Simulation summary

According to r²SCAN+U+rVV10, orthorhombic MoO3Y (121) (Pnma, orthorhombic) has an E_surf of 1.82 J/m^2. According to the study of adsorption in the RPA (on RPBE's orbitals and structures), the (001) surface of Zr2CuGe2 (C2/m) (sites: 2) has an E_top − E_other for CO (RPA, most favorable other site) of -0.17 eV. According to r2SCAN, orthorhombic Ni5RuSc6 (010) (Cmmm, orthorhombic) has an E_ad (intact H2S, r2SCAN) of -0.77 eV. According to PBEsol, SrGdBi (I4/mmm) has a bulk modulus B of 37 GPa. According to r²SCAN+D4, hexagonal Hg2Tb (P6/mmm, hexagonal) has a modulus of rigidity of 36 GPa and a modulus of elasticity of 94 GPa. According to r²SCAN+rVV10, InNZr2 MAX phase (20-21) has an E_surf of 1.81 J/m^2. According to r2SCAN, monoclinic CSb31Si16Zn16 (201) (C2, monoclinic) has an E_surf of 0.65 J/m^2. At the PBEsol level, trigonal Ir2La6Pt (P-31m, trigonal) shows a ρ of 8.03 g/cm^3, an E_hull (compound itself excluded from the hull) of 75 meV/atom and a DOS at E_F of 0.80 per eV per atom. According to r2SCAN, rhombohedral strontium hafnium oxide (R-3, rhombohedral) has a V/N of 14.8 A^3/atom. At the r²SCAN+rVV10 level, cubic cobalt sulfoantimonide (P2_13, cubic) shows a V/N of 16.3 A^3/atom. When CoSbS (Pmn21) is measured, the volume is 17.15 Å³/atom (diffraction). At the RPBE level, rhombohedral Al2CoFe4 (11-20) (R-3m, rhombohedral) (slab: large) shows a RPBE ΔE_ads(*O) of -0.624 eV. At the PBEsol level, the (10-12) surface of VCrGeC (P-3m1) (no spin) shows a workfunction of 3.98 eV. According to r²SCAN+U, scaled to measurement, Ca3In2O6 (Pmc21) has a Mn²⁺ emission energy (r2SCAN+U) of 1.86 eV. According to the study of a defect (r²SCAN, against HSE06's band edges, with one trapped carrier's self-interaction removed), vanadium on the indium site in orthorhombic AlIn2N3 (Cmc2_1, orthorhombic) has a ΔH_f of the defect at E_F = E_VBM + E_g/2 in its most favorable growth limit of -0.23 eV. According to HSE06, Sc23Al40SbO96 (C222) has a calculated band gap in the presence of spin-orbit coupling of 3.98 eV. According to r²SCAN, against HSE06's band edges, interstitial S in Y3InO6 (R-3) has a donor ionization energy of 3.38 eV, an acceptor energy level E_A measured from the top of the valence band of 3.68 eV and a depth of the defect's deepest level from the nearer band edge of 1.82 eV. According to r²SCAN+rVV10, a neutral missing silver atom in tetragonal Ag3Se4Sn (I-42m, tetragonal) has a change in net spin moment caused by a single vacancy of 0.00 μB. At the r2SCAN level, α-BaO8P2Ti shows a ρ of 3.74 g/cm^3, an E_hull (compound itself excluded from the hull) of -33 meV/atom and a cohesive energy E_c of 5.97 eV per atom. At the r2SCAN level, Heusler Au2InZr (111) shows a workfunction of 4.64 eV. According to a calculation of effective masses (r²SCAN on HSE06's structure, without spin-orbit coupling), tetragonal Ba2HfO4 (I4/mmm, tetragonal) has a m*_DOS,e of 0.56 m0, a hole DOS mass of 4.95 m0, a mean hole effective mass m_h* of 1.80 m0, a closest approach in energy of the next band to the lowest conduction band in the vicinity of the CBM of 0.15 eV, a lightest principal electron mass of 0.49 m0 and a m*_e along the heaviest axis of 0.78 m0. According to r2SCAN, the (01-18) surface of CuHf6N4 (R-3m) has an E_surf of 1.83 J/m^2. At the r²SCAN+rVV10 level, tetragonal BiOScY (P4/nmm, tetragonal) shows a V/N of 21.6 A^3/atom. At the r2SCAN level, tetragonal KP2Rh2 (I4/mmm, tetragonal) shows a formation energy from the elements of -0.85 eV per atom. At the the study of doping limits (r²SCAN+rVV10, against HSE06's band edges) level, tetragonal copper tantalum telluride (I-42m, tetragonal) shows a depth of the n-type pinning level below the bottom of the conduction band of 0.06 eV.